Calculated properties

Compound & Space group & Theory & Remark & Result & experiment \\
\hline
F2 H12 Mg7 & P2/m, no. 10 & HSE06 & - & calculated E_g (direct) 5.31 eV; mass density 1.70 g/cm^3; energy relative to competing phases 6 meV atom⁻¹ & - \\
C1 Mg1 Zn1 & F-43m, no. 216 & HSE06 & - & calculated E_g (direct) 1.56 eV & - \\
Li2 Sb1 Tl1 & Fm-3m, no. 225 & HSE06 & - & calculated E_g (direct) 0.48 eV & - \\
sulvanite Cu3NbS4 & P-43m & HSE06 & - & calculated E_g (direct) 3.11 eV & - \\
Pb4Er4HgSe11 & C2/m & HSE06 & 4f levels left out & calculated E_g (direct) 2.25 eV & - \\
Ge1 Li2 S4 Sn1 & I-42m, no. 121 & r2SCAN+rVV10 & - & calculated E_g (direct) 2.07 eV & - \\
Ba1 Ga1 H1 Si1 & P3m1, no. 156 & r2SCAN+D3 & - & calculated E_g (direct) 1.28 eV & - \\
jadeite-type NaAlGe2O6 & C2/c & HSE06 & - & calculated E_g (direct) 5.61 eV & - \\
Hf1 O2 & Pnma, no. 62 & HSE06 & - & calculated E_g (direct) 5.77 eV & Hf1 O2 (monoclinic, P21/c): smallest direct gap = 5.61 eV (powder, 300 K, diffuse reflectance) \\
Br2 H2 Th1 & Cmcm, no. 63 & HSE06 & - & calculated E_g (direct) 0.61 eV & - \\
Cu2BeI4 & I-42m & HSE06 & - & calculated E_g (direct) 3.78 eV & - \\
Br1 N1 Zr1 & Pmmn, no. 59 & HSE06 & - & calculated E_g (direct) 2.86 eV & - \\
Mg1 Na4 O12 W3 & Cc, no. 9 & HSE06 & - & calculated E_g (direct) 6.16 eV & - \\
Ba2 Ca1 F6 & P-3m1, no. 164 & HSE06 & - & calculated E_g (direct) 8.56 eV & - \\
O6 Pb2 Sb1 Sc1 & R3, no. 146 & HSE06 & - & calculated E_g (direct) 4.19 eV; mass density 8.35 g/cm^3; energy relative to competing phases 36 meV atom⁻¹ & - \\
NaMgBO3 & P213 & r2SCAN & - & calculated E_g (direct) 5.50 eV & - \\
F6 Lu1 Rb3 & I4/mmm, no. 139 & HSE06 & - & calculated E_g (direct) 6.77 eV & - \\
As2 Se6 Sn1 Tl2 & P-3, no. 147 & HSE06 & - & calculated E_g (direct) 1.34 eV & - \\
Lu1 Na3 O5 Ti1 & P1, no. 1 & HSE06 & - & calculated E_g (direct) 5.04 eV; mass density 5.17 g/cm^3; energy relative to competing phases 34 meV atom⁻¹ & - \\
Mo1 S4 Se4 W3 & P-6m2, no. 187 & HSE06 & - & calculated E_g (direct) 1.26 eV & - \\
B2 Be2 O7 Th1 & Pmn2_1, no. 31 & HSE06 & - & calculated E_g (direct) 6.47 eV & - \\
Ba1 Cl6 Zn2 & P2, no. 3 & HSE06 & - & calculated E_g (direct) 5.86 eV & - \\
Cl2 O4 Sr1 & Cm, no. 8 & r2SCAN & - & calculated E_g (direct) 2.65 eV & - \\
Ba6 Cd1 Nb2 O18 Sn3 & I4mm, no. 107 & HSE06 & - & calculated E_g (direct) 3.94 eV; calculated SOC-corrected band gap 3.47 eV & - \\